Computed values

Task: estimate the GGA-PBEsol result for ScAlO$_3$ perovskite (+1.5% biaxial strain in the (010) plane, other dimensions held).
Answer: E$_{strained}$ − E$_{unstrained}$ 6.485 meV/atom and average in-plane normal stress (+ tensile, − compressive) 7.742 GPa

Q: What does GGA-PBE give for tetragonal PdNiSi$_2$ (P4mm)?
A: The near-Fermi-level density of states (DOS, window half-width ≈ 0.2 eV) is 0.284 states/eV per atom and the mean Fermi velocity ⟨v$_F$⟩ is 6.231 10⁵ m/s.

Task: estimate the DFT-LDA result for cubic YScO$_3$ (Pm$\bar{3}$m) (remark: doubtful: it includes the strain energy of another functional's geometry).
Answer: enthalpy of formation -3.42 eV/atom

Task: estimate the GGA-PBEsol result for InBPSb (Pmm2).
Answer: atomic volume 21.2 Å3/atom

Task: estimate the GFN1-xTB (tight binding) result for trigonal ordered Sn$_{0.5}$Ge$_{0.5}$ (P3m1) (-2.4% biaxial strain in the (0001) plane).
Answer: E$_{strained}$ − E$_{unstrained}$ 9.490 meV/atom and average in-plane normal stress (+ tensile, − compressive) -2.141 GPa

Task: estimate the r²SCAN result for brownmillerite Sr$_2$In$_2$O$_5$ (Ima2) (+0.8% uniaxial strain along [100]).
Answer: atomic volume 15.7 Å3/atom
In the lab, unstrained Sr2In2O5 (Ima2) shows a volume of 15.46 Å³/atom (diffraction).

Q: What does rSCAN give for Zr3HfO8 (R-3m)?
A: The theoretical lowest direct bandgap is 4.253 eV.

Q: What does optB88-vdW give for trigonal ordered Ge$_{0.2}$Si$_{0.8}$C (P3m1)?
A: The theoretical band-gap energy is 2.15 eV.

Q: What does PET-OMAD-S (machine-learned potential) give for rhombohedral Al$_2$Ga$_3$N$_3$P$_2$ (R3m) (remark: doubtful: it includes the strain energy of another functional's geometry)?
A: The enthalpy of formation is -0.42 eV/atom.

Q: What does GGA-PBEsol give for KLaSiS4 (P21/m)?
A: The atomic volume is 25.1 Å3/atom.

Task: estimate the SCAN result for orthorhombic Zr$_2$CN (Pnma).
Answer: theoretical band-gap energy 0.00 eV

Q: What does HSE give for monoclinic GeSSe (Cc) (-2% uniaxial strain along [001])?
A: The theoretical lowest direct bandgap is 2.901 eV.

Q: What does PBEsol0 give for Mg2ZrSiO6 (R3)?
A: The theoretical band-gap energy is 7.06 eV.

Q: What does GFN1-xTB (tight binding) give for rhombohedral ordered Ge$_{0.2}$Si$_{0.8}$ (R3m) (+1% biaxial strain in the (10-10) plane)?
A: The atomic volume is 22.7 Å3/atom.

Task: estimate the GFN1-xTB (tight binding) result for monoclinic GeSi$_2$N$_4$ (Cc) (-1% uniaxial strain along [001]).
Answer: atomic volume 10.8 Å3/atom

Q: What does GGA-PBEsol give for Sc2Ti2O7 (C2/m) (+0.75% uniaxial strain along [100])?
A: The longest Sc bond length in the first coordination shell is 2.168 Å and the average transverse strain is -0.314 %.

Task: estimate the MACE-MPA-0 (machine-learned potential) result for monoclinic Ge$_2$Sb$_2$Te$_5$ (Cm) (-2% biaxial strain in the (001) plane).
Answer: E$_{strained}$ − E$_{unstrained}$ 5.803 meV/atom and average in-plane normal stress (+ tensile, − compressive) -1.458 GPa

Task: estimate the SevenNet-l3i5 (machine-learned potential) result for cubic ordered In$_{0.75}$Ga$_{0.25}$P (P$\bar{4}$3m) (+1.2% biaxial strain in the (111) plane).
Answer: atomic volume 25.4 Å3/atom

Task: estimate the rVV10 result for rhombohedral SnSi$_6$Ge$_7$ (R3) (+1.6% biaxial strain in the (0001) plane).
Answer: theoretical band-gap energy 0.22 eV

Q: What does GFN1-xTB (tight binding) give for hexagonal ordered Si$_{0.5}$Ge$_{0.5}$ (P6$_3$mc) (started as P63mc)?
A: The G$_{VRH}$ is 36.65 GPa, the Young's modulus (Voigt–Reuss–Hill average) is 94.88 GPa, the second-order elastic constant C$_{11}$ is 132.4 GPa, the second-order elastic constant C$_{12}$ is 56.53 GPa, the second-order elastic constant C$_{13}$ is 41.16 GPa and the second-order elastic constant C$_{33}$ is 149.2 GPa.

Task: estimate the PBE+D3(BJ) result for monoclinic ordered PtS$_{0.5}$Se$_{1.5}$ (Cm) (-1.6% biaxial strain in the (100) plane) (remark: doubtful).
Answer: near-Fermi-level density of states (DOS, window half-width ≈ 0.2 eV) 0.195 states/eV per atom

Task: estimate the MACE-MPA-0 (machine-learned potential) result for monoclinic Pd$_3$Bi$_2$Se$_2$ (C2/m).
Answer: atomic volume 22.6 Å3/atom

Q: What does r²SCAN give for Cd2Mg2S3Te (P3m1)?
A: The average electron effective mass is 0.20 m_e.

Q: What does PBEsol+U give for orthorhombic MnNiCl$_4$ (Cmmm)?
A: The largest on-site spin moment is 4.580 μB.

Task: estimate the PET-OMat-S (machine-learned potential) result for tetragonal Pb$_3$Sn$_2$ZnS$_6$ (P4mm).
Answer: atomic volume 25.3 Å3/atom

Q: What does RPBE give for LaBiSc2O6 (R32)?
A: The atomic volume is 13.9 Å3/atom.

Q: What does PET-MAD-S 1.6 (machine-learned potential) give for cubic ordered InSb$_{0.75}$As$_{0.25}$ (P$\bar{4}$3m)?
A: The atomic volume is 33.2 Å3/atom.

Q: What does DFT-LDA give for CsHSO4 (P21/c) (-0.8% uniaxial strain along [100])?
A: The theoretical lowest direct bandgap is 5.407 eV.

Q: What does GGA-PBEsol give for monoclinic Na$_2$Ni$_3$P$_2$Cl$_2$ (C2/c)?
A: The atomic volume is 17.3 Å3/atom.

Task: estimate the r²SCAN result for monoclinic AgCuIn (Cm) (+3% biaxial strain in the (001) plane) (remark: doubtful).
Answer: E$_{strained}$ − E$_{unstrained}$ 4.730 meV/atom

Q: What does GW (G0W0 from LDA) give for AlGaAs2 (P3m1)?
A: The theoretical lowest direct bandgap is 1.264 eV.

Task: estimate the MACE-MPA-0 (machine-learned potential) result for trigonal VMoN$_2$ (P$\bar{3}$m1) (+1.2% biaxial strain in the (0001) plane).
Answer: E$_{strained}$ − E$_{unstrained}$ 4.739 meV/atom and average in-plane normal stress (+ tensile, − compressive) 6.465 GPa